MACE-MPA-0 (machine-learned potential) predicts that α-Nb<sub>2</sub>C (Pnma) (uniaxial strain ε = -0.8% along [010]) has an energy relative to the unstrained structure of 0.645 meV atom⁻¹ and an applied uniaxial stress (σ > 0 for tension) of -1.876 GPa. As measured, Ni0.5Pt0.5 (alloy, Fm-3m) has a saturation moment per atom of 0.22 μB (average moment per atom). GGA-PBE gives L10 NiPt (P4/mmm) a total magnetic moment per atom of 0.53 Bohr magnetons per atom. DFT-LDA gives GeZnO<sub>2</sub> (P3m1) a volume per atom of 13.8 Å^3/atom. GFN1-xTB (tight binding) predicts that TiN ((110) plane strained biaxially by +1.5%) has an energy relative to the unstrained structure of 5.771 meV atom⁻¹ and a mean in-plane stress (negative in compression) of 5.598 GPa. Measurements on BAs (F-43m) at ambient pressure find a volume of 13.63 Å³/atom (diffraction). MS2 predicts that cubic BAs (P = 3 GPa) has a volume per atom of 13.4 Å^3/atom. GGA-PBEsol predicts that Mg<sub>2</sub>ZnO<sub>3</sub> (P-3m1) ((0001) plane strained biaxially by +2%) has an effective mass of electrons of 0.29 m_e. GFN1-xTB (tight binding) predicts that SnSi7 (Pm) has a volume per atom of 23.0 Å^3/atom. HSE06 hybrid DFT predicts that Pb<sub>3</sub>ZrTi<sub>2</sub>O<sub>9</sub> (P4/mmm) (remark: doubtful: the step to a band edge, which was taken from another method's bands, may not hold here) has a calculated minimum direct band gap of 2.991 eV. PET-OMat-S (machine-learned potential) gives NaLiFe<sub>2</sub>F<sub>6</sub> (Amm2) (uniaxial strain ε = -2% along [001]) (remark: doubtful: it relaxed to a cell whose proportions differ from the given one's by over 8%) a volume per atom of 11.7 Å^3/atom. CHGNet 0.3.0 (machine-learned potential) predicts that In<sub>2</sub>Ge<sub>2</sub>O<sub>7</sub> (Fd-3m) ((001) plane strained biaxially by +3.6%) has an energy relative to the unstrained structure of 26.20 meV atom⁻¹ and a mean in-plane stress (negative in compression) of 10.21 GPa. rVV10 gives Si<sub>4</sub>CGe<sub>3</sub> (Amm2) (uniaxial strain ε = -0.8% along [010]) (remark: doubtful) a DOS near E<sub>F</sub> (about ±0.2 eV) of 0.122 states/eV per atom. r2SCAN meta-GGA gives MoSiC<sub>2</sub> (P3m1) a DOS near E<sub>F</sub> (about ±0.4 eV) of 0.405 states/eV per atom. DFT-LDA predicts that CuAlSn<sub>2</sub>O<sub>6</sub> (Pmm2) has a total magnetic moment per atom of 0.00 Bohr magnetons per atom. PET-OMat-S (machine-learned potential) gives Pb<sub>3</sub>SeTe<sub>2</sub> (P-3m1) a volume per atom of 33.5 Å^3/atom. DFT-LDA gives Co<sub>4</sub>GeSi<sub>3</sub> (R3) a volume per atom of 10.7 Å^3/atom. EAM (force field) gives Fe<sub>2</sub>CoNi<sub>5</sub> (Pmmm) an isotropic shear modulus μ (Hill approximation) of 66.79 GPa, a Young's modulus (Voigt–Reuss–Hill average) of 175.9 GPa, a Poisson's ratio (Hill) of 0.317, a speed of sound (longitudinal, polycrystalline) of 5.360 km s⁻¹, a shear sound speed (polycrystalline) of 2.777 km s⁻¹ and a Debye temperature derived from elastic moduli of 414.6 K. GGA-PBEsol predicts that CaPbTi<sub>2</sub>O<sub>6</sub> (Pmm2) (remark: doubtful) has an effective mass of electrons of 0.84 m_e. rSCAN predicts that GeSi<sub>3</sub>C (R3m) (remark: doubtful: it includes the strain energy of another functional's geometry) has an enthalpy of formation of 0.37 eV per atom. GGA-PBEsol gives GaB2N2As (P3m1) (at 5 GPa) a volume per atom of 10.1 Å^3/atom. rigid-ion Morse (force field) predicts that Mg<sub>2</sub>SnSiO<sub>6</sub> (R3) has a volume per atom of 10.3 Å^3/atom. r2SCAN meta-GGA gives corundum-type In<sub>2</sub>O<sub>3</sub> (remark: doubtful: two programs disagree under PBEsol) a hole effective mass m<sub>h</sub>* harmonically averaged over directions of 1.660 m_e. DFT-LDA predicts that CdZnSSe (P3m1) (-1.5% biaxial strain in the (0001) plane) has a strain component in the direction normal to (0001) of 1.077 %. GGA-PBEsol predicts that Sn<sub>5</sub>Si<sub>7</sub> (Cm) has an enthalpy of formation of 0.12 eV per atom. GGA-PBEsol gives TaGe (I4<sub>1</sub>md) a theoretical density of 12.03 g/cm^3, a ⟨d<sub>NN</sub>⟩ of 2.599 Å, a lattice parameter a of 3.440 Å, a unit-cell edge length c of 11.84 Å and an average Ge-site bond length (6 nearest neighbors) of 2.622 Å.